First-principles data

| formula | symmetry | system | theory | result | measured |
|---|---|---|---|---|---|
| BPS4 | I-4 | Si substituting for B, 1 in 5 | PET-OMat-S (machine-learned potential) | substitutional energy -0.2 eV | - |
| monoclinic Ru2GeSi | No. 4 | - | GGA-PBEsol | G_H 99.78 GPa; polycrystalline Young's modulus (Hill) 258.7 GPa; Poisson's ratio ν_H in the Hill approximation 0.296; isotropic aggregate V_P 6.083 km/s; polycrystalline shear wave velocity 3.272 km/s | - |
| B11 AgTi | - | - | GGA-PBEsol | length of lattice vector a 2.873 Å; unit-cell parameter c 8.031 Å; ρ 7.802 g cm⁻³; mean NN distance 2.819 Å; minimum atomic pair distance r_min 2.765 Å | a = 2.903 Å |
| SiGe7 | P3m1 | neutral Si-on-Ge antisite (site 7 of 7), 32-atom cell, Ge-rich | GGA-PBEsol | E_form -0.2 eV | - |